We ran BLYP on Ti4GaC2P (P-6m2) and found that its volume per atom is 13.8 Å^3/atom. When ScTaC2 (R-3m) is calculated with r2SCAN+SOC, the volume per atom is 11.7 Å^3/atom. We ran CHGNet 0.3.0 (machine-learned potential) on CsNdS2 (P6_3/mmc) (under biaxial strain of -3% in the (0001) plane) and found that its volume per atom is 30.8 Å^3/atom. When B19 TiAu martensite (under biaxial strain of +1.5% in the (001) plane) is calculated with MS-PBEl, the volume per atom is 17.0 Å^3/atom. Measurements on unstrained TiAu (Pm-3m) find a volume of 17.23 Å³/atom (diffraction). When In2SnI4 (C2/m) (external pressure of 0.5 GPa) is calculated with GGA-PBEsol, the volume per atom is 36.4 Å^3/atom. When ZnAlPSe (R3m) (+0.8% biaxial strain in the (0001) plane) is calculated with GGA-PBEsol, the volume per atom is 21.5 Å^3/atom. When AuSbO4 (I-4) is calculated with MACE-MPA-0 (machine-learned potential) (remark: doubtful: it relaxed to a cell whose proportions differ from the given one's by over 8%), the volume per atom is 16.7 Å^3/atom. When D022 vanadium trialuminide (under biaxial strain of +1% in the (110) plane) is calculated with AM05, the volume per atom is 14.7 Å^3/atom. We ran GGA-PBEsol on LaScCu2O2Te2 (P4mm) and found that its volume per atom is 18.1 Å^3/atom. We ran rVV10 on hexagonal molybdenum ditelluride and found that its volume per atom is 26.6 Å^3/atom. In the lab, MoTe2 (P63/mmc) shows a volume of 24.96 Å³/atom (diffraction). When BaVN3 (Cmcm) (external pressure of 16 GPa) is calculated with r²SCAN, the volume per atom is 13.7 Å^3/atom. We ran GGA-PBEsol on nickel disilicide (Cmce) and found that its volume per atom is 12.6 Å^3/atom. Experiment gives NiSi2 (Fm-3m) a volume of 13.17 Å³/atom (diffraction).